DFT results

At the SCAN+rVV10 level, AsPdRh (space group P4/nmm) shows a V/N of 15.2 Å3/atom. At the DFT (r2SCAN) level, LaMnRuP2 (space group F222) (remark: doubtful: it includes the strain energy of another functional's geometry) shows a ΔE_f of -0.98 eV/atom. At the hybrid DFT (HSE06) level, Au₂Nb₂V (space group I4/mmm) shows a V/N of 16.6 Å3/atom. According to DFT (r2SCAN), MoO₁₂W₃ (space group I4mm) (-2% equibiaxial strain in (110)) has a strain-induced change in total energy of 9.156 meV atom⁻¹ and a mean in-plane stress σ_∥ (positive = tensile) of -5.170 GPa. According to HSEsol, LiO₂ (space group Fm3̄m) has a calculated energy gap of 0.00 eV. According to DFT-PBEsol, Ge₂S₇Sc₂ (space group C2/m) has an orientationally averaged effective hole mass (harmonic average) of 0.454 m₀. According to hybrid DFT (HSE06), BaPt₄Sr₃Te₄ (space group C2/m) has a calculated energy gap of 0.00 eV. At the MGGAC level, Mo₆RuW₅ (space group Immm) shows a density of states within about 0.4 eV of the Fermi energy of 0.730 states/eV per atom. According to DFT (LDA), Ge₂Mn (space group P4/mmm) (FM spin arrangement) has a calculated energy gap of 0.00 eV. According to r2SCAN+D3(BJ), MoNb₂Se₈W (space group Pmm2) (+2.25% uniaxial deformation along [100]) has a V/N of 21.6 Å3/atom. At the DFT (r2SCAN) level, MoN₂Ti (space group Pmm2) shows a V/N of 9.8 Å3/atom. According to TM, BrILu (space group P2₁/m) has a density of states within about 0.2 eV of the Fermi energy of 0.652 states/eV per atom. According to DFT-PBEsol, Co₂NiPd₆ (space group Fmmm) (-1.5% equibiaxial strain in (001)) has a V/N of 13.1 Å3/atom. At the DFT (r2SCAN) level, LaNaNi₆O₈ (space group R3̄) shows a maximum site-projected spin moment of 0.090 Bohr magnetons. At the DFT (r2SCAN) level, AlO₄W (space group C2/m) shows a V/N of 9.9 Å3/atom. Experiment gives AlO4W (C2/m) a volume of 9.78 Å³/atom (diffraction). According to MACE-MPA-0 (machine-learned potential), Ga₆MoNb (space group P4/mmm) (using the NbMoAl₆ cell parameters) has a Voigt–Reuss–Hill shear modulus of 78.84 GPa, an aggregate Young's modulus Y (VRH) of 204.0 GPa, an elastic stiffness constant C11 of 247.3 GPa, an elastic stiffness constant C12 of 179.9 GPa, an elastic stiffness constant C13 of 89.07 GPa and an elastic stiffness constant C33 of 278.6 GPa.